Simulation summary

## Ni$_{2}$Co$_{3}$ [No. 123]
MACE-MPA-0 (machine-learned potential) results
formation energy from the elements: 0.01 eV atom⁻¹

## ZnCd$_{2}$Mg$_{2}$Se$_{5}$ [No. 8]
DFT-r2SCAN results
remark: doubtful: it includes the strain energy of another functional's geometry
formation energy from the elements: -1.05 eV atom⁻¹

## δ-Ni$_{3}$Ta
r2SCAN+rVV10 results
formation energy from the elements: -0.34 eV atom⁻¹

## InFe$_{7}$N$_{2}$ [No. 123]
DFT (LDA) results
remark: doubtful: it includes the strain energy of another functional's geometry
formation energy from the elements: -0.31 eV atom⁻¹

## B2 YMg [No. 221]
MS-B86bl results
formation energy from the elements: -0.12 eV atom⁻¹
expt.: formation enthalpy = -25.3 kJ/mol, or -0.131 eV per atom (by calorimetry)

## TaSn2S6 [C2/m]
r2SCAN+D3(BJ) results
formation energy from the elements: -0.78 eV atom⁻¹

## Hg$_{4}$PbMg$_{2}$S$_{7}$ [No. 160]
PET-OMat-S (machine-learned potential) results
formation energy from the elements: -0.51 eV atom⁻¹

## ZnCdMgTe$_{3}$ [No. 186]
BLYP results
formation energy from the elements: -0.68 eV atom⁻¹

## NiLa$_{3}$N$_{3}$ [No. 123]
DFT-PBEsol results
formation energy from the elements: -1.23 eV atom⁻¹

## C4Se6 [P21/c]
DFT (LDA) results
remark: doubtful: it includes the strain energy of another functional's geometry
formation energy from the elements: 0.67 eV atom⁻¹

## Zn$_{3}$MgTe$_{4}$ [No. 156]
DFT-PBEsol results
formation energy from the elements: -0.49 eV atom⁻¹

## AuNi$_{2}$Ti [No. 123]
RPA@r2SCAN results
formation energy from the elements: -0.25 eV atom⁻¹

## TaV$_{2}$Ge$_{6}$ [No. 21]
MACE-MPA-0 (machine-learned potential) results
formation energy from the elements: -0.18 eV atom⁻¹

## Cu$_{2}$MoTi$_{3}$ [No. 164]
DFT-PBEsol results
formation energy from the elements: -0.09 eV atom⁻¹

## HfLiNaF$_{6}$ [No. 149]
WC results
formation energy from the elements: -3.38 eV atom⁻¹

## Mn5Co6Al [Cmmm]
SevenNet-l3i5 (machine-learned potential) results
formation energy from the elements: -0.10 eV atom⁻¹

## Ba$_{2}$AgKSb$_{2}$ [No. 187]
SevenNet-l3i5 (machine-learned potential) results
formation energy from the elements: -0.61 eV atom⁻¹

## HgAg$_{2}$GeS$_{2}$Te$_{2}$ [No. 39]
WC results
remark: doubtful: it includes the strain energy of another functional's geometry
formation energy from the elements: -0.11 eV atom⁻¹

## NiIr$_{2}$PtGe$_{4}$ [No. 6]
r2SCAN+rVV10 results
remark: doubtful: it includes the strain energy of another functional's geometry
formation energy from the elements: -0.40 eV atom⁻¹

## Ni5S [C2/m]
RPA@r2SCAN results
remark: doubtful: it includes the strain energy of another functional's geometry
formation energy from the elements: 0.02 eV atom⁻¹

## Ba2Ir2Al7Sn [P2/m]
DFT-r2SCAN results
formation energy from the elements: -0.50 eV atom⁻¹

## C$_{4}$H$_{6}$N$_{6}$Se$_{3}$ [No. 15]
r2SCAN+D3(BJ) results
formation energy from the elements: 0.04 eV atom⁻¹

## C$_{2}$H$_{8}$CdI$_{2}$N$_{4}$Te$_{2}$ [No. 14]
r2SCAN+D3(BJ) results
formation energy from the elements: -0.29 eV atom⁻¹

## La$_{3}$B$_{2}$C$_{2}$N$_{2}$ [No. 12]
DFT-r2SCAN results
formation energy from the elements: -0.98 eV atom⁻¹

## LiAuK$_{2}$Te$_{2}$ [No. 12]
PET-OMat-S (machine-learned potential) results
formation energy from the elements: -0.84 eV atom⁻¹

## TaYMgPbO$_{6}$ [No. 216]
rMS-RPBEl results
formation energy from the elements: -2.33 eV atom⁻¹

## PtGeS [No. 29]
DFT (LDA) results
remark: doubtful: it includes the strain energy of another functional's geometry
formation energy from the elements: -0.73 eV atom⁻¹

## Au6InGe [I4/mmm]
WC results
remark: doubtful: it includes the strain energy of another functional's geometry
formation energy from the elements: -0.03 eV atom⁻¹

## MoIrCo$_{2}$O$_{8}$ [No. 12]
PBE+U results
formation energy from the elements: -1.44 eV atom⁻¹

## Zn$_{2}$PbTl$_{2}$S$_{4}$ [No. 12]
DFT-PBEsol results
formation energy from the elements: -0.52 eV atom⁻¹

## WMoRuCo [Pmm2]
OFR2 results
formation energy from the elements: 0.11 eV atom⁻¹

## Cu2SnSe2Te [Imm2]
MACE-MPA-0 (machine-learned potential) results
formation energy from the elements: -0.25 eV atom⁻¹